Compound & Space group & Functional & Result & experiment \\
\hline
KTl3CuCl5 & Amm2 & r2SCAN+rVV10 & magnetic moment 0.00 μB/atom & - \\
LiCeBi$_{2}$ & P4/nmm & r2SCAN & density 8.42 g/cm³; energy above competing phases -17 meV/atom; cohesive energy 3.35 eV/atom; states at Fermi level 0.48 per eV per atom & - \\
Th$_{2}$UO$_{6}$ & P$\bar{3}$m1 & r2SCAN & density 10.29 g/cm³; energy above competing phases 9 meV/atom; cohesive energy 7.83 eV/atom & - \\
Lu$_{4}$Os$_{7}$Ge$_{6}$ & Im$\bar{3}$m & r2SCAN & density 14.58 g/cm³; cohesive energy 6.19 eV/atom; states at Fermi level 0.83 per eV per atom & - \\
AlAsO$_{4}$ & P2/c & derived from r2SCAN and from AFQMC on cohesion (with the RPA's size correction) & cohesive energy by AFQMC per volume 0.585 eV/Å³ & - \\
Cs$_{3}$Co$_{2}$F$_{9}$ & P1 & r2SCAN+U & density 4.36 g/cm³; energy above competing phases 15 meV/atom & - \\
CsMgSb & P6$_{3}$/mmc & r2SCAN & shear modulus 14 GPa; Young's modulus 35 GPa & - \\
CoFe$_{2}$TcO$_{6}$ & R32 & r2SCAN+U & calculated band gap 1.63 eV & - \\
Bi$_{2}$O$_{3}$ & P$\bar{4}$2$_{1}$c & r2SCAN+rVV10 & bulk modulus 42 GPa & bulk modulus 38 GPa (powder, synchrotron X-ray diffraction in a diamond anvil cell) \\
Bi2ThO3Se2 & P4/nmm & r2SCAN & volume 20.7 Å³/atom & - \\
Pb$_{2}$MgIrO$_{6}$ & C2/m & r2SCAN & volume 12.5 Å³/atom & - \\
BaLa2Sb4 & R-3m & r2SCAN & formation energy -1.07 eV/atom & - \\